{"formula": "tetragonal ordered Si1.5Ge0.5C", "sg": "No. 119", "xc": "revPBE", "formation energy [eV/atom]": 0.35}
{"formula": "cubic I1 Tl1", "sg": "No. 216", "xc": "rev-vdW-DF2", "formation energy [eV/atom]": -0.68, "experimental value": "I1 Tl1 (Cmcm): formation enthalpy -124.2 kJ/mol (298 K)"}
{"formula": "Cu", "sg": "Fm-3m", "case": "-1% biaxial strain in the (001) plane", "xc": "EAM (force field)", "volume [Å³/atom]": 11.7, "experimental value": "unstrained Cu (Fm-3m): volume 11.79 Å³/atom (293 K, diffraction)"}
{"formula": "hexagonal Na2 O4 Os1", "sg": "No. 189", "xc": "DFT-PBE", "volume [Å³/atom]": 12.4}
{"formula": "Pb2CaWO6", "sg": "Fm-3m", "xc": "DFT-PBEsol", "remark": "without LO-TO splitting", "highest zone-center phonon frequency [cm-1]": 863}
{"formula": "Ti3MoSi8", "sg": "C222", "xc": "r2SCAN+rVV10", "density of states within about 0.4 eV of the Fermi level [states/eV per atom]": 0.295}
{"formula": "orthorhombic Nb3 S8 W1", "sg": "No. 44", "xc": "GFN1-xTB (tight binding)", "remark": "doubtful: this method may have relaxed the cell to another structure than the given one; without LO-TO splitting", "highest zone-center phonon frequency [cm-1]": 378}
{"formula": "Ga1 N1", "case": "+1.5% (0001) biaxial strain", "xc": "DFT-PBEsol", "strain normal to the (0001) plane [%]": -0.711}
{"formula": "ScMn6Sn3Si3", "sg": "P-6m2", "case": "+1.2% biaxial strain in the (0001) plane", "xc": "DFT-PBEsol", "strain normal to the (0001) plane [%]": -0.851}
{"formula": "orthorhombic Fe3 Ru1 W2", "sg": "No. 40", "xc": "DFT-PBEsol", "volume [Å³/atom]": 12.5}
{"formula": "tetragonal Bi1 Li2 P1 Pb1", "sg": "No. 99", "xc": "DFT-PBEsol", "lattice constant a [Å]": 3.742, "lattice constant c [Å]": 8.518, "density [g/cm³]": 6.420, "mean distance to the nearest neighbour [Å]": 2.658}
{"formula": "monoclinic As1 Nb3 P2", "sg": "No. 8", "case": "+4.5% (001) biaxial strain", "xc": "PET-MAD-S 1.6 (machine-learned potential)", "energy relative to the unstrained cell [meV/atom]": 54.28, "mean in-plane stress, positive in tension [GPa]": 11.53}
{"formula": "Ni", "case": "AFM stacking of FM (111) layers", "xc": "DFT-PBE", "remark": "doubtful: the average over energy may be far from the value at the Fermi level itself, and can even change the other way", "density of states within about 0.4 eV of the Fermi level [states/eV per atom]": 2.113}
{"formula": "rhombohedral Ga1 In1 O4 Zn1", "sg": "No. 160", "case": "shear strain of +3.38% between the [0001] and [1-100] directions", "xc": "PBEsol+D3(BJ)", "calculated smallest direct gap [eV]": 1.167, "experimental value": "unstrained Ga1 In1 O4 Zn1 (R-3m): band gap 3.27 eV (powder, optical gap)"}
{"formula": "trigonal Hf1 N3 Nb1 Zr1", "sg": "No. 156", "xc": "DFT-PBE", "lattice constant a [Å]": 3.199, "lattice constant c [Å]": 15.60, "density [g/cm³]": 9.722, "mean distance to the nearest neighbour [Å]": 2.242}
{"formula": "orthorhombic ordered SnS0.25Se0.75", "sg": "No. 25", "xc": "optB88-vdW", "volume [Å³/atom]": 27.4}
{"formula": "BiSbTe3", "case": "sheet", "xc": "PBE0@PBE", "calculated smallest direct gap [eV]": 2.000}
{"formula": "InBN2", "sg": "P3m1", "xc": "DFT-PBE", "calculated band gap [eV]": 0.34}
{"formula": "hexagonal ordered Ta0.5Nb0.5C", "sg": "No. 187", "xc": "DFT-r2SCAN", "density of states within about 0.2 eV of the Fermi level [states/eV per atom]": 0.815}
{"formula": "SrSi2", "sg": "P4132", "case": "-3% biaxial strain in the (111) plane", "xc": "DFT-r2SCAN", "lattice constant a [Å]": 6.443, "density [g/cm³]": 3.576, "mean distance to the nearest neighbour [Å]": 2.619, "shortest distance from Sr to its first shell of neighbours [Å]": 3.162, "longest distance from Sr to its first shell of neighbours [Å]": 3.416, "strain normal to the (111) plane [%]": 1.535, "experimental value": "unstrained SrSi2 (P4132): a = 6.535 Å (diffraction); unstrained SrSi2 (cubic, P4332): density 3.35 g/cm³"}
{"formula": "cubic O2 Ti1", "sg": "No. 227", "xc": "DFT-PBE", "remark": "doubtful", "hole mass (harmonic mean over directions) [m_e]": 1.312, "experimental value": "O2 Ti1 (anatase, I41/amd): hole mass 0.8 m_e"}
{"formula": "monoclinic Nb2 S8 Ti1 V1", "sg": "No. 8", "case": "+3% (001) biaxial strain", "xc": "DFT-PBE", "density of states within about 0.4 eV of the Fermi level [states/eV per atom]": 0.471, "spin polarisation near the Fermi level [%]": 28.19, "largest spin moment on one atom [μB]": 1.098}
{"formula": "Ga2AlPAs2", "sg": "I-4m2", "xc": "HSE06@PBE", "calculated band gap [eV]": 1.84}
{"formula": "InGaAl2P4", "sg": "Cm", "case": "-4.5% biaxial strain in the (001) plane, other dimensions held", "xc": "DFT (LDA)", "hole mass (harmonic mean over directions) [m_e]": 0.291}
{"formula": "Zr3Nb2C5", "sg": "I4/mmm", "case": "at 10 GPa", "xc": "LAK", "density of states within about 0.2 eV of the Fermi level [states/eV per atom]": 0.254}
{"formula": "monoclinic Fe3 Mn1 Ni4", "sg": "No. 10", "case": "+0.75% (001) biaxial strain", "xc": "CHGNet 0.3.0 (machine-learned potential)", "energy relative to the unstrained cell [meV/atom]": 0.679, "mean in-plane stress, positive in tension [GPa]": 1.322}
{"formula": "ilmenite-type LiNbO3", "case": "-0.75% (0001) biaxial strain", "xc": "DFT-PBEsol", "energy relative to the unstrained cell [meV/atom]": 1.492, "mean in-plane stress, positive in tension [GPa]": -2.458}
{"formula": "orthorhombic Gd1 In4 Mn1", "sg": "No. 63", "xc": "PBE+U", "formation energy [eV/atom]": -0.14}
{"formula": "NiAl", "sg": "R-3m", "xc": "EAM (force field)", "lowest optical phonon at the zone centre (negative if imaginary) [cm⁻¹]": 196.0}
{"formula": "orthorhombic Ge1 O4 Ti1", "sg": "No. 65", "xc": "DFT-PBEsol", "remark": "without LO-TO splitting", "highest zone-center phonon frequency [cm-1]": 790}
{"formula": "VTe2", "case": "sheet, on the lattice of MoTe2", "xc": "DFT-PBEsol", "lowest optical phonon at the zone centre (negative if imaginary) [cm⁻¹]": 89.04}
{"formula": "cubic ordered Sc0.75Al0.25N", "sg": "No. 221", "xc": "DFT-PBE", "bulk modulus [GPa]": 203}